Simulation summary

In3Al2As2Sb3 in R3m
functional: DFT-PBE
formation enthalpy: -0.17 eV atom⁻¹

Mo4ReS10 in Cm
functional: PBE+D3(BJ)
formation enthalpy: -0.89 eV atom⁻¹

TiTaSi2 in Immm
functional: PW91
remark: doubtful: it includes the strain energy of another functional's geometry
formation enthalpy: -0.37 eV atom⁻¹

TiPtSi in Pnma
functional: optB88-vdW
remark: doubtful: it includes the strain energy of another functional's geometry
formation enthalpy: -0.93 eV atom⁻¹

CsRbLiInCl6 in R3m
functional: DFT-PBEsol
formation enthalpy: -1.70 eV atom⁻¹

copper diselenide (CuSe2) in Pnnm
functional: DFT-PBEsol
formation enthalpy: -0.11 eV atom⁻¹
measured: formation enthalpy = -43.1 kJ/mol (at 298 K, by calorimetry)

TaNbC2 in R-3m
functional: MACE-MPA-0 (machine-learned potential)
formation enthalpy: -0.59 eV atom⁻¹

CsRbK2Se6 in Cm
functional: PET-OMat-S+D3(BJ) (machine-learned potential)
formation enthalpy: -0.83 eV atom⁻¹

HgZn3S2Se2 in Cm
functional: DFT (LDA)
remark: doubtful: it includes the strain energy of another functional's geometry
formation enthalpy: -0.60 eV atom⁻¹

HfSn3O8 in Cmmm
functional: DFT-PBE
formation enthalpy: -2.10 eV atom⁻¹

RhPd2 in C2/m
functional: MACE-MPA-0 (machine-learned potential)
formation enthalpy: 0.07 eV atom⁻¹

monoclinic InGaO3 in C2/m
functional: DFT-PBEsol
formation enthalpy: -1.82 eV atom⁻¹

Pt3NiSi4 in Cmc21
functional: DFT-r2SCAN
remark: doubtful: it includes the strain energy of another functional's geometry
formation enthalpy: -0.64 eV atom⁻¹

YCBr in C2/m
functional: MACE-MPA-0 (machine-learned potential)
remark: doubtful: it includes the strain energy of another functional's geometry
formation enthalpy: -1.20 eV atom⁻¹

GeSiO4 in P21/c
functional: DFT-PBE
formation enthalpy: -2.01 eV atom⁻¹

CdHg4ZnSe6 in Cm
functional: DFT-PBEsol
formation enthalpy: -0.34 eV atom⁻¹

Ga4AlIn3P8 in Pm
functional: DFT-PBEsol
formation enthalpy: -0.33 eV atom⁻¹

HfZrTi2O8 in I-4
functional: WC
remark: doubtful: it includes the strain energy of another functional's geometry
formation enthalpy: -3.35 eV atom⁻¹

HfZrS3Se in Pm
functional: PBE+D3(BJ)
formation enthalpy: -1.59 eV atom⁻¹

Hf4AgCu in C2/m
functional: DFT (LDA)
remark: doubtful: it includes the strain energy of another functional's geometry
formation enthalpy: -0.12 eV atom⁻¹

Ga5P2As3 in Imm2
functional: PBEsol+D3(BJ)
remark: doubtful: it includes the strain energy of another functional's geometry
formation enthalpy: -0.29 eV atom⁻¹

Fe2AsI in P4mm
functional: PBE+rVV10L
remark: doubtful: it includes the strain energy of another functional's geometry
formation enthalpy: 0.03 eV atom⁻¹

Cs3TlSn2Cl12 in P-4m2
functional: DFT (LDA)
remark: doubtful: it includes the strain energy of another functional's geometry
formation enthalpy: -1.67 eV atom⁻¹

beta-germanium(IV) nitride in P63/m
functional: DFT-PBEsol
formation enthalpy: -0.14 eV atom⁻¹
measured: Ge3N4 (phase not stated): formation enthalpy = -15.7 kcal/mol (298 K)